Compound & Symmetry & System & Functional & Remark & Result & experimental value \\
\hline
MgCN$_2$ & R$\bar{3}$m, #166 & - & DFT-PBE & - & electron effective mass 0.94 m_e & - \\
Au & Fm$\bar{3}$m, #225 & at 6 GPa & DFT-PBE & - & elastic constant C44 36.81 GPa; Poisson's ratio (Hill average) 0.433; longitudinal speed of sound in a polycrystal 3.311 km/s; transverse speed of sound in a polycrystal 1.138 km/s; elastic Debye temperature 149.1 K & Au (3-layer polytype, Fm-3m) at ambient pressure: Debye temperature = 170 K (calorimetric, Debye curve fitted where Cm = half of 3R); Au (Fm-3m) at ambient pressure: longitudinal speed of sound = 3.24 km/s (approximate), transverse speed of sound = 1.2 km/s (polycrystal, 295 K); Au (fcc, Fm-3m) at ambient pressure: C44 = 42 GPa (298 K), Poisson's ratio = 0.42 (as drawn) \\
YMgGe & P63/mmc & - & PET-OMat-S (machine-learned potential) & without LO-TO splitting & highest zone-center phonon 304 cm-1 & - \\
anti-CdI2-type Ta$_2$C & - & - & DFT-PBE & - & volume 13.9 Å³/atom & volume = 13.77 Å³/atom (293 K, diffraction) \\
InGaAlN$_3$ & P3m1, #156 & -0.8% biaxial strain in the (0001) plane & PET-MAD-S 1.6+D3(BJ) (machine-learned potential) & - & energy relative to the unstrained cell 1.933 meV/atom; mean in-plane stress, positive in tension -3.194 GPa & - \\
B3 BeTe & - & - & GFN1-xTB (tight binding) & - & volume 21.4 Å³/atom & - \\
BeZnS$_2$ & P3m1, #156 & +1.5% biaxial strain in the (0001) plane & DFT-PBE & - & volume 17.7 Å³/atom & - \\
double perovskite Cs$_2$NaYF$_6$ & - & - & PET-OMAD-S (machine-learned potential) & - & bulk modulus 36 GPa & - \\
Al$_2$PSb & P3m1, #156 & at 0.5 GPa & HSE06@PBE & - & calculated band gap 0.91 eV & - \\
MgZn2O3 & I4/mmm & - & SevenNet-0 (machine-learned potential) & - & formation energy -1.81 eV/atom & - \\
fluorite-type BaF$_2$ & - & +2.4% uniaxial strain along [001], other dimensions held & vdW-DF & - & calculated smallest direct gap 6.469 eV & unstrained BaF2 (Fm-3m): smallest direct gap = 11.0 eV (far-UV reflectance) \\
3R-CuAlO$_2$ & - & -2% biaxial strain in the (0001) plane & DFT-PBEsol & - & energy relative to the unstrained cell 9.530 meV/atom; mean in-plane stress, positive in tension -7.634 GPa & - \\
trigonal LiNbO$_3$ & - & - & PET-OMAD-S (machine-learned potential) & - & elastic constant C44 60.85 GPa; Poisson's ratio (Hill average) 0.243; longitudinal speed of sound in a polycrystal 6.566 km/s; transverse speed of sound in a polycrystal 3.826 km/s; elastic Debye temperature 576.7 K & C44 = 59.7 GPa (at constant electric field, at about 296 K, from ultrasonic velocities, on a single crystal of nearly congruent composition), Poisson's ratio = 0.261 (trigonal, single crystal, 298 K, Hill average of single-crystal constants, adiabatic, ultrasonic pulse), longitudinal speed of sound = 7340 m/s, or 7.34 km/s (single crystal, along transducer thickness), transverse speed of sound = 3.777 km/s (trigonal, single crystal, 293 K, Hill average of single-crystal constants, adiabatic, resonance), Debye temperature = 569.2 K (293 K, from elastic constants, Hill average from single-crystal elastic constants, resonance) \\
rock-salt ZrN & Fm-3m & - & DFT (LDA) & without LO-TO splitting & highest zone-center phonon 513 cm-1 & - \\
T2-MgAl2C2 & P-3m1 & +1.6% biaxial strain in the (11-20) plane & hybrid DFT (HSE06) & - & calculated band gap 2.48 eV & - \\
hcp Sc & P6$_3$/mmc, #194 & - & DFT-PBE & - & volume 24.6 Å³/atom & volume = 25.00 Å³/atom (diffraction) \\
Rb2Sb2Al2O7 & P-3m1 & - & DFT-PBEsol & - & density 4.105 g/cm³; mean distance to the nearest neighbour 1.985 Å; lattice constant a 5.687 Å; lattice constant c 8.382 Å; mean distance from the Rb site to its 9 nearest neighbours 3.042 Å & - \\
1T-PdTe$_2$ & - & -1.5% uniaxial strain along [11-20] & WC & - & volume 24.4 Å³/atom & unstrained PdTe2 (P-3m1): volume = 23.90 Å³/atom (113 K, diffraction) \\
Ta$_2$RuN$_3$ & P$\bar{6}$2m, #189 & - & DFT-PBEsol & - & bulk modulus 335 GPa & - \\
fcc Ir & Fm-3m & -1.5% biaxial strain in the (001) plane & DFT (r2SCAN) & - & resistivity times mean free path, ρλ (in the basal plane) 3.749 10⁻¹⁶ Ω m²; resistivity times mean free path, ρλ (along c) 3.478 10⁻¹⁶ Ω m²; energy relative to the unstrained cell 13.90 meV/atom; mean in-plane stress, positive in tension -10.84 GPa & - \\
galena (PbS) & Fm-3m & at 2 GPa & DFT-PBEsol & - & shear modulus (Hill average) 34.39 GPa; Young's modulus (Hill average) 88.34 GPa; elastic constant C11 170.5 GPa; elastic constant C12 17.27 GPa; elastic constant C44 18.76 GPa; Poisson's ratio (Hill average) 0.285 & PbS (Fm-3m) at ambient pressure: C12 = 29.8 GPa (300 K), C44 = 23 GPa (300 K), Poisson's ratio = 0.276 (isotropic average of measured elastic constants); PbS (galena, Fm-3m) at ambient pressure: shear modulus = 32.6 GPa (isotropic mean value for mineral), C11 = 127 GPa (single crystal, 298 K); PbS (rock salt, Fm-3m) at ambient pressure: Young's modulus = 70.2 GPa (ultrasonic sound velocity) \\
AlB2-type YB$_2$ & P6/mmm, #191 & - & DFT-PBEsol & - & density of states within about 0.2 eV of the Fermi level 0.330 states/eV per atom; mean Fermi velocity 6.010 10⁵ m/s; shear modulus (Hill average) 160.8 GPa; Young's modulus (Hill average) 368.2 GPa; elastic constant C11 381.6 GPa; elastic constant C12 47.54 GPa & - \\
NaAsCO & R3m, #160 & - & DFT-PBEsol & doubtful: the cell is unstable against strain in DFT & elastic constant C11 8.56 GPa; elastic constant C12 20.13 GPa; elastic constant C13 0.26 GPa; elastic constant C33 4.12 GPa; elastic constant C44 -5.50 GPa & - \\
omega-Ti & - & at 12 GPa & LAK & - & volume 16.3 Å³/atom & Ti (P63/mmc) at ambient pressure: volume = 17.66 Å³/atom (diffraction) \\
cubic ZnS & - & +3% biaxial strain in the (001) plane & PET-OMat-S (machine-learned potential) & - & mean lattice thermal conductivity at 300 K 23.59 W/(m K); lattice thermal conductivity across the c axis at 300 K 23.40 W/(m K); lattice thermal conductivity along the c axis at 300 K 23.95 W/(m K); mean lattice thermal conductivity at 300 K with a single isotope of each element 24.94 W/(m K) & unstrained ZnS (F-43m): thermal conductivity = 27 W/(m K) (300 K); unstrained ZnS (cubic, F-43m): thermal conductivity = 0.27 W/(cm K) (300 K); unstrained ZnS (zincblende, F-43m): thermal conductivity = 0.26 W/(cm K) (300 K) \\
YPtSb & F$\bar{4}$3m, #216 & at 1 GPa & rSCAN & - & volume 23.6 Å³/atom & YPtSb (F-43m) at ambient pressure: volume = 23.05 Å³/atom (diffraction) \\
InBPSb & R3m, #160 & -1.5% biaxial strain in the (0001) plane & DFT-PBEsol & - & volume 21.0 Å³/atom & - \\
BAl$_2$As$_2$Sb & I$\bar{4}$m2, #119 & - & DFT-PBEsol & - & shear modulus (Hill average) 39.68 GPa; Young's modulus (Hill average) 101.4 GPa; elastic constant C11 134.4 GPa; elastic constant C12 30.77 GPa; elastic constant C13 55.13 GPa; elastic constant C33 136.9 GPa & - \\
rutile SnO$_2$ & P4$_2$/mnm, #136 & +1% uniaxial strain along [001] & HSE06@PBE & - & calculated band gap 2.65 eV & unstrained SnO2 (rutile, P42/mnm): band gap = 3.7 eV \\
BaAg$_2$As$_2$ & I4/mmm, #139 & - & DFT (r2SCAN) & - & resistivity times mean free path, ρλ (along c) 24.68 10⁻¹⁶ Ω m² & - \\
Zr2TaWN2 & P4mm & - & revPBE & - & formation energy -0.36 eV/atom & - \\
Cu3Au-type NaPb$_3$ & - & - & DFT-PBEsol & - & density 9.382 g/cm³; mean distance to the nearest neighbour 3.430 Å; lattice constant a 4.850 Å; mean distance from the Na site to its 12 nearest neighbours 3.430 Å & a = 4.884 Å (AuCu3 I type (L1_2)) \\